Relaxed structures from a DFT study of As on O's site in BaTiO3 (P4mm)

They can include metastable forms and reference structures, such as a clean host or a free molecule. Learned potentials proposed many of the starting structures, and made any amorphous part.

A periodic cell (AsBa12O35Ti12, charge +7), relaxed in r2SCAN with forces of up to 0.34 eV/Å left:
60
Lattice="-3.972 -7.944 -4.1134 3.972 -7.944 4.1134 -7.944 3.972 4.1134" pbc="T T T"
O -3.945 -6.286 -2.425
Ti -6.119 -5.928 -2.271
Ba -0.302 -11.268 -0.173
Ba -3.973 -11.851 -0.058
Ba -3.979 -7.964 -0.119
Ba -7.752 -4.094 -0.073
Ba -3.947 -4.046 -0.147
Ba -0.18 -0.374 -0.096
O -5.855 -6.026 0.026
O -1.961 -5.977 -0.006
O -2.014 -2.176 -0.002
O -5.928 -2.034 0.06
O -2.102 -9.777 0.183
Ti -9.996 -5.963 1.758
O -7.882 -5.924 1.906
Ti -5.946 -5.926 1.857
Ti -5.83 -2.116 1.873
Ti -2.045 -2.031 1.854
O -1.916 -12.042 2.022
Ti -1.981 -9.791 2.019
Ti -5.757 -9.694 1.956
O -9.932 -7.889 2.021
O -5.902 -3.997 2.049
O -3.953 -2.077 2.045
O 0.043 -2.01 2
O -2.023 -0.14 2.013
O -3.961 -9.995 2.091
O 0.035 -9.943 2.076
O -5.887 -7.919 2.116
O -1.967 -7.942 2.149
O -3.917 -5.968 2.062
O 0.037 -5.971 2.059
Ti 1.854 -5.873 2.053
O -9.821 -4.062 2.123
O -1.95 -4.035 2.089
O -5.912 -0.088 2.058
Ti -2.068 -5.909 2.165
O -7.838 -2.007 2.158
Ti -9.594 -2.282 2.365
O -7.773 -9.736 2.834
O -5.752 -10.521 3.93
Ba -3.999 -3.997 4.049
Ba -3.93 -0.046 4.04
O -5.969 2.02 4.016
Ba -3.935 -7.951 4.089
Ba 0.01 -7.982 4.058
O 1.883 -5.971 4.134
Ba -7.908 -0.076 4.138
O -5.951 -5.948 4.186
O -1.991 -5.934 4.181
Ba -7.825 -3.955 4.183
As -7.091 -9.645 4.446
O -2.088 -2.126 4.355
O -5.804 -2.004 4.356
O -6.227 -8.499 5.463
Ti -5.982 -5.817 6.005
Ti -2.009 -6.27 6.083
O -3.965 -6.088 6.144
O -0.073 -5.928 6.152
O -5.892 -4.007 6.194

A periodic cell (AsBa12O35Ti12, charge +6, atomic moments summing to 0.9 μB), relaxed in r2SCAN with forces of up to 0.22 eV/Å left:
60
Lattice="-3.972 -7.944 -4.1134 3.972 -7.944 4.1134 -7.944 3.972 4.1134" pbc="T T T"
Ti -6.096 -5.916 -2.221
O -3.854 -6.298 -2.104
Ti -1.624 -6.297 -1.672
Ba -3.994 -8.007 -0.057
Ba -7.842 -4.031 -0.07
Ba -3.926 -4.039 -0.111
O -5.871 -5.999 -0.006
O -1.993 -2.137 0.003
O -1.904 -13.878 0.051
O -5.968 -10.02 0.145
O -1.895 -6.052 0.086
O -5.927 -2.051 0.077
O -2.145 -9.826 0.202
Ti -10.042 -5.947 1.681
O -7.87 -5.898 1.824
Ti -5.928 -5.918 1.828
Ti -5.951 -9.707 1.935
Ti -5.824 -2.128 1.896
Ti -2.02 -2 1.864
O -1.911 -12.015 2.047
O 0.03 -9.983 2.041
Ti -2.054 -9.862 2.035
O -3.907 -5.992 2.049
O -3.937 -2.071 2.043
O 0.038 -1.994 1.956
O -5.918 -0.095 2.044
O -2.019 -0.111 2.002
O -4.041 -10.043 2.145
O -5.948 -7.918 2.091
O 0.101 -5.992 2.099
O -9.794 -4.104 2.147
O -1.938 -4.05 2.072
O -5.886 -4.013 2.052
O -7.839 -9.976 2.242
O -1.983 -7.986 2.173
Ti -2.03 -5.935 2.159
O -7.819 -2.057 2.165
Ba -8.264 -7.275 3.77
Ba 3.802 -8.155 3.979
Ba 0.028 -7.981 4.027
Ba 0.018 -3.946 4.024
Ba -3.933 -0.044 4.007
O -5.976 2.069 3.959
O -5.878 -10.315 4.099
Ba -3.992 -7.987 4.075
Ba -3.978 -3.996 4.06
Ba -7.934 -0.072 4.118
O -5.947 -5.993 4.178
O -1.981 -5.945 4.174
Ba -7.816 -3.989 4.226
O -5.861 -2.019 4.25
As -7.166 -9.403 4.786
O -6.134 -8.386 5.853
Ti -6.009 -5.885 6.009
O -5.967 0.065 6.034
Ti -2.033 -6.277 6.053
O -3.935 -6.062 6.141
O -0.042 -5.919 6.122
Ti -5.957 -1.937 6.08
O -5.926 -4.053 6.162

A periodic cell (AsBa12O35Ti12, charge +7), relaxed in r2SCAN with forces of up to 0.29 eV/Å left:
60
Lattice="-3.972 -7.944 -4.1134 3.972 -7.944 4.1134 -7.944 3.972 4.1134" pbc="T T T"
Ti -5.953 -5.85 -2.194
O -7.763 -6.028 -2.062
As -3.636 -8.104 -1.909
O -5.457 -8.021 -1.945
O -3.869 -6.295 -1.698
Ti -1.853 -5.825 -1.729
O -2.541 -8.971 -0.781
Ba -7.782 -7.937 -0.068
O -9.732 -6.034 -0.116
Ba -3.858 -11.799 -0.023
O -5.835 -9.905 0.01
Ba -0.071 -7.926 0.048
Ba -7.878 -3.978 -0.038
O -2.07 -1.995 -0.044
O -1.856 -13.911 0.099
O -1.893 -5.925 0.07
Ba -3.99 -4.016 0.061
O -5.898 -2 0.084
O -5.981 -5.928 0.33
Ba -4.105 -7.74 0.766
O -10.144 -3.602 1.306
O 0.092 -1.789 1.545
Ti -9.758 -6.103 1.72
Ti -5.995 -9.977 1.786
Ti -2.05 -2.081 1.828
Ti 1.798 -9.918 1.92
O 1.898 -11.994 2.003
O -0.045 -9.942 1.958
O -7.952 -1.986 2.039
O -5.884 -0.033 2.026
O -5.854 -11.924 2.094
O -1.843 -11.938 2.072
O -3.833 -9.99 2.133
O -9.899 -7.868 2.066
O 0.089 -5.876 2.084
Ti -6.013 -5.722 2.145
O -1.837 -3.898 2.062
Ti -5.934 -1.873 2.127
O -3.89 -1.935 2.064
O -1.911 -7.923 2.201
O -7.983 -5.878 2.191
O -5.952 -3.907 2.175
Ti -1.914 -5.889 2.253
O -3.856 -5.792 2.263
Ti -1.987 -9.867 2.403
O -5.967 -8.206 2.39
Ba -7.938 -7.973 4.046
Ba 0.068 -7.876 4.112
O -1.827 -5.874 4.127
Ba -3.949 -3.938 4.088
O -5.958 -1.905 4.103
Ba -7.903 0.068 4.053
Ba -3.971 -7.886 4.226
O -5.978 -5.964 4.202
Ti -6.002 -1.989 5.986
O -3.828 -6.002 6.104
Ti -1.957 -5.924 6.113
O -6.048 -3.949 6.056
O -3.956 -1.99 6.085
Ba -4.094 -4.01 7.662

A periodic cell (AsBa12O35Ti12, charge +6, atomic moments summing to 0.8 μB), relaxed in r2SCAN:
60
Lattice="-3.972 -7.944 -4.1134 3.972 -7.944 4.1134 -7.944 3.972 4.1134" pbc="T T T"
O -3.879 -6.103 -2.257
Ti -6.038 -5.8 -2.309
O -3.922 -9.653 -2.232
O -5.69 -7.872 -2.156
As -3.9 -7.889 -1.886
Ti -1.833 -5.828 -1.759
O -1.991 -9.847 -0.199
O -1.973 -13.826 -0.03
Ba -3.919 -11.792 -0.017
O -5.87 -9.824 -0.031
Ba -7.856 -7.867 -0.044
Ba -0.022 -7.947 0.033
O -1.964 -5.953 0.004
Ba -7.904 -3.992 -0.022
Ba -3.971 -4.008 0.012
O -5.894 -2.013 0.034
O -1.99 -1.976 0.024
O -5.862 -5.979 0.203
Ba -3.898 -7.892 0.777
Ti -6.008 -9.912 1.756
O -10.071 -3.863 1.788
Ti -2.079 -2.067 1.866
O -3.877 -13.905 2.022
O -7.912 -5.901 2.049
O 0.062 -5.878 2.022
Ti -5.942 -5.803 2.029
O -7.959 -2.01 2.007
O -5.918 -0.03 2.028
O -5.896 -11.854 2.06
O -1.886 -11.917 2.066
O 0.026 -9.951 2.061
Ti -9.765 -6.041 2.106
O -5.93 -3.945 2.108
O -1.873 -3.893 2.058
Ti -5.924 -1.897 2.109
O -3.928 -1.938 2.057
O -3.885 -9.983 2.193
O -1.853 -7.927 2.206
O -3.87 -5.848 2.21
Ti -1.956 -9.916 2.315
O -5.939 -8.083 2.283
Ti -1.911 -5.895 2.286
O -5.897 2.006 3.971
Ba -7.935 -7.913 4.06
Ba 0.053 -7.906 4.093
O -1.868 -5.882 4.096
Ba -3.973 -3.951 4.069
O -5.954 -1.929 4.079
Ba -7.896 0.116 4.1
Ba -3.937 -7.879 4.216
O -5.975 -5.951 4.183
Ti -6.053 -5.931 6.013
Ti -6.018 -1.942 6.003
O -5.982 -8.001 6.119
O -3.904 -5.969 6.101
O -6.004 -3.941 6.079
O -3.94 -1.953 6.101
O -5.95 0.058 6.094
Ti -1.978 -5.914 6.242
Ba -4.048 -3.969 7.689

A periodic cell (AsBa26O77Ti26, charge +7), relaxed in r2SCAN with forces of up to 0.11 eV/Å left:
130
Lattice="11.9159 3.972 0 0 11.9159 -4.1134 3.972 0 12.3402" pbc="T T T"
Ti 1.995 9.886 -2.16
Ti 9.794 10.018 -2.229
O 0.012 6.059 -2.084
Ti 5.942 9.913 -2.142
Ti 9.86 13.896 -2.085
O 5.965 7.945 -1.978
O 2.009 7.983 -2.016
O 3.978 9.914 -2.007
O 7.925 9.943 -2.007
O 5.945 11.915 -1.976
O 9.886 11.905 -1.99
O 11.922 13.889 -1.993
O 2.067 11.874 -1.906
O 7.917 13.891 -1.949
Ba 11.61 8.583 -0.053
Ba 4.08 4.049 -0.007
Ba 7.893 3.957 -0.005
O 9.798 5.972 0.049
Ba 3.975 7.983 -0.004
Ba 7.86 8.008 0.034
Ba 7.895 11.924 0.021
Ba 11.862 12.033 -0.013
O 1.968 6.042 0.13
O 1.986 9.946 0.131
Ba 4.059 11.829 0.109
O 9.893 13.9 0.14
O 5.957 1.993 0.157
As 0.884 2.18 0.237
O 5.945 5.981 0.168
O 5.954 9.931 0.194
O 9.773 10.081 0.217
O 1.808 3.317 1.155
O 11.979 5.669 1.655
Ti 6.035 1.973 1.99
Ti 5.86 5.934 2.003
Ti 9.734 5.994 1.969
Ti 1.948 6.219 1.975
Ti 5.889 9.889 2.044
Ti 1.924 10.042 1.963
Ti 9.881 13.963 1.994
O 9.89 3.936 2.103
O 5.959 3.981 2.137
O 3.915 5.871 2.132
O 7.93 5.967 2.126
O 9.97 7.87 2.097
O 1.999 8.002 2.13
Ti 9.79 10.06 2.095
O 11.916 13.928 2.096
O 4.001 2.01 2.188
O 5.92 7.945 2.176
O 7.934 9.924 2.21
O 11.982 9.928 2.162
O 3.978 9.959 2.162
O 5.951 11.948 2.165
O 9.907 11.935 2.196
Ti 2.253 1.734 2.434
O 1.942 2.072 4.144
Ba 11.866 3.949 4.13
Ba 7.937 3.969 4.112
O 9.986 5.955 4.147
Ba 3.969 7.942 4.116
Ba 7.934 7.931 4.106
Ba 11.878 7.99 4.116
Ba 3.922 11.875 4.1
Ba 7.938 11.923 4.117
Ba 11.897 11.938 4.096
Ba 4.025 3.986 4.197
O 5.942 5.938 4.245
O 9.899 9.934 4.207
O 13.91 9.876 4.173
O 9.946 13.935 4.222
O 13.875 13.924 4.202
O 5.946 1.992 4.275
O 5.948 9.997 4.312
Ti 9.972 5.995 6.027
Ti 13.925 9.925 6.036
Ti 10.003 13.939 6.041
Ti 13.862 13.874 6.01
Ti 5.953 1.937 6.09
Ti 6.001 5.859 6.081
Ti 5.975 9.682 6.136
Ti 9.97 9.956 6.062
O 3.935 2.003 6.231
O 9.931 3.985 6.205
O 13.896 4.006 6.213
O 3.931 5.958 6.231
O 7.939 5.954 6.185
O 11.899 5.979 6.215
O 5.96 7.901 6.226
O 9.899 7.95 6.172
O 13.881 7.955 6.222
O 11.877 9.928 6.171
O 3.996 9.952 6.196
O 9.936 11.928 6.199
O 13.888 11.939 6.161
O 11.923 13.937 6.201
O 7.926 2.012 6.281
O 5.933 3.98 6.28
O 7.866 10.019 6.255
Ti 13.932 6.014 6.38
Ba 8.004 4.044 8.148
Ba 3.938 4.048 8.236
Ba 11.899 4.013 8.215
Ba 3.914 7.904 8.197
Ba 7.981 7.944 8.188
Ba 11.879 7.965 8.205
Ba 11.889 11.927 8.159
Ba 15.649 15.47 8.221
O 13.948 5.993 8.283
O 5.945 9.967 8.31
O 13.837 9.965 8.296
Ba 8.148 11.822 8.273
O 5.821 1.908 8.45
O 5.979 5.985 8.352
O 9.924 5.983 8.351
O 9.954 9.891 8.353
O 13.793 13.817 8.392
Ti 6.179 2.275 10.152
Ti 9.839 5.995 10.184
Ti 5.929 6.085 10.177
O 7.958 1.984 10.286
O 9.926 3.973 10.334
O 13.947 4.04 10.317
O 7.955 5.994 10.342
O 11.911 5.971 10.339
O 13.873 7.954 10.312
O 6.01 4.039 10.385
Ti 13.705 6.008 10.419
O 4.097 2.237 11.02
O 6.057 1.184 11.93

A periodic cell (AsBa26O77Ti26, charge +7), relaxed in r2SCAN with forces of up to 0.15 eV/Å left:
130
Lattice="11.9159 3.972 0 0 11.9159 -4.1134 3.972 0 12.3402" pbc="T T T"
Ti 9.766 10.013 -2.283
Ti 1.989 9.856 -2.15
Ti 5.915 9.909 -2.171
Ti 9.806 13.883 -2.095
O 6.013 7.92 -2
O 2.059 7.961 -2.024
O 4.018 9.868 -2.004
O 7.927 9.948 -2.046
O 5.904 11.924 -2.011
O 9.894 11.875 -1.994
O 11.968 13.847 -1.99
O 7.89 13.854 -1.965
O 2.155 11.806 -1.88
O 1.829 1.271 -0.171
Ba 11.702 8.711 -0.179
Ba 3.972 4.031 0.027
Ba 7.935 3.977 -0.008
Ba 3.993 7.969 -0.01
Ba 7.933 7.973 0.018
Ba 7.888 11.909 0.002
Ba 11.869 12.037 -0.02
O 5.964 2.007 0.121
O 5.942 5.955 0.135
O 1.992 9.911 0.14
Ba 4.056 11.829 0.074
O 9.884 13.877 0.138
O 2.007 6.069 0.159
O 10.443 6.064 0.204
O 5.989 9.905 0.178
O 9.749 10.071 0.239
As 0.354 2.127 0.319
O 1.423 3.312 1.169
Ti 5.99 1.977 1.95
O 12.001 5.459 1.956
Ti 5.861 5.932 1.976
O 8.018 5.944 2.038
Ti 1.931 6.226 2
Ti 5.934 9.887 2.017
Ti 1.962 10.03 1.969
Ti 9.89 13.937 1.989
O 3.919 2.069 2.068
O 9.854 3.862 2.095
O 5.965 3.969 2.121
O 3.933 5.87 2.13
O 9.992 7.876 2.147
O 3.978 9.936 2.144
Ti 9.812 10.045 2.084
O 11.953 9.968 2.146
O 5.955 11.926 2.15
O 11.898 13.904 2.109
Ti 9.825 5.994 2.213
O 5.942 7.911 2.156
O 1.996 8.002 2.16
O 7.924 9.907 2.221
O 9.887 11.936 2.206
Ti 2.15 1.7 2.313
O 1.976 2.032 4.109
Ba 7.916 3.942 4.115
O 9.986 5.921 4.133
Ba 3.967 7.937 4.1
Ba 7.931 7.926 4.11
Ba 11.89 7.983 4.108
Ba 3.949 11.877 4.08
Ba 7.92 11.944 4.126
Ba 11.867 11.961 4.102
O 5.917 1.977 4.249
Ba 11.876 3.905 4.152
Ba 4.009 3.972 4.152
O 5.974 5.918 4.228
O 9.899 9.935 4.228
O 13.905 9.86 4.156
O 13.875 13.929 4.211
O 5.96 9.976 4.302
O 9.894 13.938 4.267
Ti 13.867 9.973 6.026
Ti 13.837 13.915 6.015
Ti 5.948 1.927 6.06
Ti 5.936 5.842 6.067
Ti 9.915 5.975 6.129
Ti 5.971 9.653 6.113
Ti 9.926 9.973 6.066
O 13.891 11.899 6.142
Ti 9.945 13.956 6.092
O 3.937 1.981 6.226
O 9.934 3.971 6.213
O 13.903 3.986 6.208
O 3.976 5.939 6.201
O 7.997 5.929 6.184
O 11.945 5.955 6.202
Ti 13.906 6.018 6.194
O 5.987 7.875 6.201
O 9.918 7.921 6.175
O 13.903 7.91 6.198
O 4.02 9.906 6.18
O 11.906 9.917 6.162
O 7.883 10.002 6.244
O 9.927 11.91 6.216
O 11.915 13.925 6.2
O 7.906 2.002 6.264
O 5.94 3.958 6.26
Ba 3.955 4.024 8.191
Ba 7.974 3.999 8.171
Ba 11.895 3.996 8.203
Ba 3.907 7.885 8.168
Ba 7.991 7.938 8.184
Ba 11.882 7.956 8.177
O 13.838 9.954 8.242
Ba 11.86 11.924 8.159
Ba 15.704 15.333 8.234
O 6.02 5.987 8.288
O 9.964 5.955 8.322
O 13.966 5.976 8.341
O 5.978 9.925 8.303
O 9.935 9.899 8.328
Ba 8.034 11.856 8.255
O 13.775 13.769 8.382
O 5.837 1.894 8.537
O 4.036 6.101 10.146
Ti 5.955 6.082 10.104
Ti 9.857 5.986 10.201
Ti 13.833 6.027 10.192
Ti 6.07 2.275 10.267
O 7.998 5.99 10.312
O 13.892 7.978 10.29
O 7.897 1.942 10.421
O 9.921 3.973 10.354
O 13.976 3.987 10.353
O 6.028 4.077 10.357
O 12.029 5.953 10.414
O 4.104 2.235 10.808

A periodic cell (AsBa12O35Ti12, charge +5), relaxed in r2SCAN with forces of up to 0.28 eV/Å left:
60
Lattice="-3.972 -7.944 -4.1134 3.972 -7.944 4.1134 -7.944 3.972 4.1134" pbc="T T T"
Ti -6.076 -5.901 -2.23
O -3.779 -6.171 -2.027
Ti -1.625 -6.364 -1.674
Ba -0.505 -11.279 -0.49
Ba -4.014 -8.005 -0.06
Ba -7.866 -4.003 -0.082
Ba -3.916 -4.043 -0.063
O -1.927 -13.853 0.044
O -5.854 -5.989 -0.027
O -1.976 -2.095 0.013
O -5.945 -10.021 0.138
Ba 0.108 -8.031 0.115
O -1.872 -6.14 0.103
O -5.929 -2.065 0.109
O -2.221 -9.801 0.28
Ti -10.073 -5.968 1.594
O -7.846 -5.895 1.734
Ti -5.961 -5.936 1.804
Ti -5.993 -9.71 1.942
Ti -5.835 -2.148 1.932
Ti -2.009 -2.003 1.854
O 0.033 -2.001 1.928
O -3.894 -6.02 2.046
O -1.93 -4.054 2.05
O -3.926 -2.062 2.046
O -9.883 -0.353 2.025
O -5.938 -0.095 2.046
O -1.984 -0.085 2
O -1.927 -11.991 2.063
O -7.865 -10.008 2.131
O 0.044 -10.027 2.053
Ti -2.073 -9.903 2.06
O -5.969 -7.921 2.068
Ti -2.03 -5.982 2.126
O 0.102 -6.018 2.075
O -9.81 -4.173 2.148
O -5.853 -4.04 2.068
O -4.08 -10.052 2.182
O -1.964 -7.996 2.22
O -7.807 -2.158 2.178
O -5.994 2.114 3.907
Ba 0.04 -7.987 4.036
Ba 3.828 -8.001 4.009
Ba -0.01 -3.963 4.014
Ba -3.918 -0.058 3.964
Ba -3.984 -7.996 4.069
Ba -3.958 -4.02 4.052
Ba -7.986 -0.092 4.06
O -5.883 -10.171 4.245
O -5.976 -6.066 4.197
O -1.962 -5.941 4.162
O -5.883 -2.068 4.179
As -7.048 -9.083 4.989
O -6.02 0.029 5.889
Ti -2.033 -6.268 6.031
Ti -6.007 -5.937 6.026
Ti -5.968 -1.993 6.01
O -3.905 -6.011 6.128
O -0.032 -5.918 6.123
O -5.928 -4.066 6.151

A periodic cell (AsBa12O35Ti12, charge +6, atomic moments summing to 0.9 μB), relaxed in r2SCAN with forces of up to 0.39 eV/Å left:
60
Lattice="-3.972 -7.944 -4.1134 3.972 -7.944 4.1134 -7.944 3.972 4.1134" pbc="T T T"
Ti -6.087 -5.907 -2.079
O -3.86 -6.348 -1.961
Ti -1.658 -6.277 -1.683
Ba -7.889 -3.977 -0.054
Ba -3.914 -4.023 -0.078
Ba -3.979 -8.034 -0.016
O -5.878 -5.996 -0.049
Ba 0.002 -4.043 0.013
O -1.992 -2.137 0.011
O -1.627 -13.832 0.111
O -5.922 -10.02 0.088
O -1.861 -6.055 0.095
O -5.925 -2.043 0.081
O -2.144 -9.84 0.221
As 0.58 -13.408 0.759
Ti -10.033 -5.944 1.672
O -7.842 -5.883 1.787
Ti -5.929 -5.908 1.817
Ti -5.991 -9.717 1.901
Ti -5.835 -2.119 1.898
Ti -2.012 -1.996 1.891
O 0.058 -2 1.946
O 0.037 -9.968 2.042
Ti -2.06 -9.87 2.044
O -3.907 -5.994 2.037
O -5.893 -4.014 2.041
O -3.94 -2.075 2.045
O -5.917 -0.094 2.038
O -2.021 -0.12 2.004
O -1.907 -12.011 2.09
O -5.97 -7.921 2.05
O 0.149 -5.994 2.149
O -9.779 -4.103 2.136
O -1.925 -4.07 2.076
O -7.849 -2.035 2.123
O -4.062 -10.049 2.159
O -1.981 -7.99 2.184
Ti -2.025 -5.947 2.164
Ba -8.21 -7.233 3.754
O -5.958 2.07 3.945
Ba 3.811 -8.191 3.97
Ba 0.042 -7.981 4.035
Ba -3.968 -3.995 4.046
Ba 0.053 -3.955 4.026
Ba -3.937 -0.047 3.992
O -6.049 -10.28 4.078
Ba -4.041 -8.005 4.068
O -5.935 -5.976 4.166
O -1.977 -5.946 4.181
Ba -7.822 -3.973 4.232
O -5.9 -2.017 4.204
O -6.224 -8.391 5.863
Ti -2.05 -6.28 6.048
Ti -6.022 -5.881 6.007
Ti -5.905 -1.935 6.03
O -5.93 0.065 6.019
O -3.934 -6.079 6.138
O -0.004 -5.922 6.098
O -5.919 -4.051 6.162
O -3.882 -2.087 6.172

A periodic cell (AsBa26O77Ti26, charge +6, atomic moments summing to 0.9 μB), relaxed in r2SCAN:
130
Lattice="11.9159 3.972 0 0 11.9159 -4.1134 3.972 0 12.3402" pbc="T T T"
Ti 9.737 10.076 -2.328
Ti 1.963 9.886 -2.167
Ti 5.896 9.94 -2.168
Ti 9.901 13.946 -2.163
O 7.904 9.957 -2.058
O 9.862 11.947 -2.054
O 5.96 7.927 -1.993
O 1.998 7.979 -2.014
O 3.985 9.891 -1.998
O 5.945 11.907 -1.994
O 7.935 13.911 -1.988
O 11.926 13.911 -2.016
O 2.116 11.811 -1.859
Ba 11.543 8.605 -0.407
Ba 3.974 3.994 0.012
Ba 7.896 3.988 -0.033
Ba 3.962 7.963 0.005
Ba 7.888 7.973 -0.023
Ba 7.9 11.927 0.005
Ba 11.859 12.024 -0.016
O 1.973 1.778 0.11
O 1.939 5.98 0.107
O 5.917 5.957 0.143
O 10.008 6.011 0.082
O 9.902 13.896 0.143
O 5.932 1.999 0.152
O 1.97 9.913 0.167
O 5.978 9.899 0.194
O 9.753 10.072 0.18
Ba 4.097 11.775 0.161
As 0.769 2.718 0.939
Ti 6.05 1.982 1.986
O 1.864 3.644 1.977
Ti 5.837 5.921 1.982
Ti 9.766 5.997 1.978
Ti 1.893 6.116 1.956
Ti 5.936 9.853 2.045
Ti 1.943 10.006 1.999
Ti 9.876 13.933 1.988
O 5.953 3.974 2.13
O 9.914 3.963 2.084
O 3.92 5.883 2.117
O 7.956 5.969 2.07
O 1.957 7.921 2.123
O 10.003 7.89 2.092
O 11.906 9.903 2.083
Ti 9.844 10.006 2.066
O 11.897 13.897 2.139
O 4.06 1.956 2.236
O 12.06 5.696 2.191
O 5.93 7.919 2.163
O 3.97 9.909 2.159
O 7.939 9.888 2.193
O 5.957 11.931 2.169
O 9.899 11.913 2.179
Ti 2.337 1.658 2.563
Ba 7.931 3.959 4.104
Ba 3.93 7.926 4.093
Ba 7.94 7.919 4.099
Ba 3.944 11.899 4.123
Ba 7.925 11.928 4.114
Ba 11.873 11.941 4.106
Ba 11.866 3.916 4.195
Ba 4.004 3.99 4.183
O 5.95 5.938 4.229
O 9.936 5.951 4.189
Ba 11.888 7.953 4.16
O 9.897 9.929 4.217
O 13.867 9.88 4.183
O 13.882 13.911 4.23
O 2.066 1.922 4.298
O 5.95 1.984 4.286
O 5.944 9.964 4.279
O 9.871 13.921 4.264
Ti 9.919 5.969 6.046
Ti 13.889 9.945 6.043
Ti 5.951 1.925 6.116
Ti 5.968 5.855 6.069
Ti 5.95 9.678 6.105
Ti 9.934 9.955 6.072
Ti 9.883 13.925 6.086
Ti 13.83 13.902 6.051
O 9.918 3.979 6.226
O 3.935 5.965 6.206
O 7.945 5.951 6.205
O 11.908 5.963 6.219
O 5.951 7.899 6.215
O 13.877 7.937 6.224
O 9.883 7.961 6.197
O 11.864 9.944 6.177
O 4.032 10.019 6.234
O 9.891 11.929 6.223
O 13.891 11.946 6.171
O 11.887 13.927 6.206
O 3.947 1.992 6.282
O 7.932 2.004 6.259
O 5.934 3.99 6.255
O 13.895 3.96 6.272
Ti 13.907 5.99 6.341
O 7.838 10.039 6.251
Ba 11.852 11.964 8.139
Ba 3.923 4.04 8.179
Ba 7.963 4.006 8.18
Ba 11.867 3.98 8.232
Ba 3.916 7.964 8.163
Ba 7.983 7.951 8.18
Ba 11.859 7.951 8.195
O 13.804 10 8.211
Ba 15.76 15.755 8.2
O 5.976 6 8.322
O 13.898 5.961 8.298
O 9.901 9.932 8.332
O 5.949 9.998 8.316
Ba 8.001 11.896 8.257
O 13.854 13.906 8.334
O 5.925 1.99 8.388
O 9.924 5.963 8.371
Ti 6.018 6.09 10.138
O 15.846 10.111 10.148
Ti 5.908 2.283 10.179
Ti 9.904 5.991 10.199
O 13.832 7.981 10.202
O 13.886 4.009 10.327
O 7.92 5.982 10.334
Ti 13.85 5.961 10.27
O 4.039 1.942 10.399
O 7.8 1.911 10.405
O 9.857 3.957 10.364
O 5.891 4.075 10.361
O 11.939 5.95 10.36

A periodic cell (AsBa12O35Ti12, charge +7), relaxed in HSE06:
60
Lattice="-3.972 -7.944 -4.1134 3.972 -7.944 4.1134 -7.944 3.972 4.1134" pbc="T T T"
O -3.887 -6.488 -2.214
Ti -6.059 -5.859 -2.003
Ba -3.915 -4.03 -0.172
Ba -3.97 -8.032 -0.097
O -5.821 -6.007 -0.073
O -1.95 -5.984 -0.109
Ba -0.154 -0.505 -0.095
Ba -3.944 -11.854 -0.038
Ba -7.886 -4.008 -0.047
O -2.021 -2.208 -0.017
O -5.904 -2.017 0.064
O -1.459 -13.779 0.171
O -2.159 -9.829 0.301
O -6.023 -10.11 0.361
Ti -10.031 -6.001 1.703
O -7.76 -5.935 1.788
Ti -5.956 -5.898 1.8
Ti -5.865 -2.124 1.821
Ti -2.092 -2.061 1.815
Ti -5.827 -9.654 2.046
O -9.873 -7.856 2.013
O -5.926 -3.985 2.012
O -3.973 -2.118 2.031
O 0.083 -2.056 1.962
O -7.947 -1.977 2.03
O -2.036 -0.261 2.012
O -5.901 -0.093 2.039
O -1.924 -12.032 2.116
O 0.069 -9.865 2.069
Ti -2.037 -9.752 2.062
O -5.819 -7.855 2.056
O -3.872 -5.922 2.05
O -1.902 -4.068 2.098
O -1.96 -7.916 2.176
Ti -2.096 -5.909 2.181
O 0.203 -5.946 2.187
O -9.725 -4.154 2.177
Ti -9.734 -2.333 2.232
O -3.995 -9.969 2.252
O -7.776 -9.632 2.605
Ba -8.144 -7.15 3.883
O -6.109 -10.617 3.969
Ba -3.985 -3.978 4.034
Ba -3.898 -0.073 4.018
O -5.938 1.984 3.987
Ba -4.042 -7.925 4.122
Ba 0.047 -7.936 4.063
Ba -7.933 -0.156 4.118
O -5.923 -5.859 4.214
O -1.984 -5.938 4.202
Ba -7.857 -3.849 4.194
O -5.811 -1.983 4.342
As -7.577 -9.759 4.426
O -6.565 -8.576 5.276
Ti -6.017 -5.738 6.006
Ti -2.033 -6.304 6.063
O -3.928 -6.11 6.15
O 0.042 -5.952 6.105
Ti -5.953 -1.859 6.11
O -5.839 -3.965 6.232

A periodic cell (AsBa12O35Ti12, charge +6, net moment 1 μB), relaxed in HSE06:
60
Lattice="-3.972 -7.944 -4.1134 3.972 -7.944 4.1134 -7.944 3.972 4.1134" pbc="T T T"
O -3.905 -6.336 -2.265
Ti -6.108 -5.895 -2.266
Ba -0.281 -11.168 -0.283
Ba -3.93 -4.049 -0.18
Ba -3.987 -7.998 -0.113
Ba -7.83 -4.059 -0.089
Ba -0.175 -0.282 -0.127
O -2.022 -13.909 0.049
O -5.834 -6.009 -0.01
O -1.915 -6.037 0.01
O -1.999 -2.163 -0.003
O -5.93 -2.057 0.076
O -2.166 -9.82 0.244
O -6.028 -10.062 0.273
Ti -10.058 -5.96 1.686
O -7.809 -5.918 1.813
Ti -5.953 -5.916 1.782
Ti -5.829 -2.146 1.846
Ti -2.06 -2.014 1.813
O -1.926 -12.05 2.032
Ti -2.059 -9.799 2.023
Ti -5.87 -9.675 1.99
O -9.92 -7.855 1.987
O -3.88 -5.971 2.048
Ti 1.933 -5.867 2.028
O -5.879 -4.006 2.034
O -3.95 -2.091 2.032
O 0.044 -2.005 1.953
O -2.035 -0.185 2.003
O -5.914 -0.093 2.038
O 0.047 -9.946 2.052
O -5.885 -7.9 2.094
O 0.114 -5.969 2.078
Ti -2.079 -5.907 2.144
O -1.932 -4.063 2.077
O -4.014 -10.007 2.168
O -1.979 -7.976 2.175
O -9.774 -4.122 2.16
O -7.824 -2.058 2.181
Ti -9.577 -2.325 2.372
O -7.793 -9.879 2.544
Ba 0.017 -7.964 4.019
Ba -3.996 -3.998 4.05
Ba -0.001 -3.92 4.032
Ba -3.928 -0.054 4.015
O -5.984 2.036 3.991
O -5.836 -10.379 4.087
Ba -3.993 -7.952 4.094
Ba -7.922 -0.094 4.121
O -5.937 -5.95 4.22
O -1.985 -5.949 4.174
Ba -7.805 -3.933 4.229
O -5.795 -2.007 4.356
As -7.183 -9.482 4.616
O -6.184 -8.46 5.742
Ti -2.025 -6.294 6.05
Ti -6.011 -5.838 6.011
O -3.915 -6.066 6.149
O -0.055 -5.933 6.145
O -5.903 -4.04 6.193
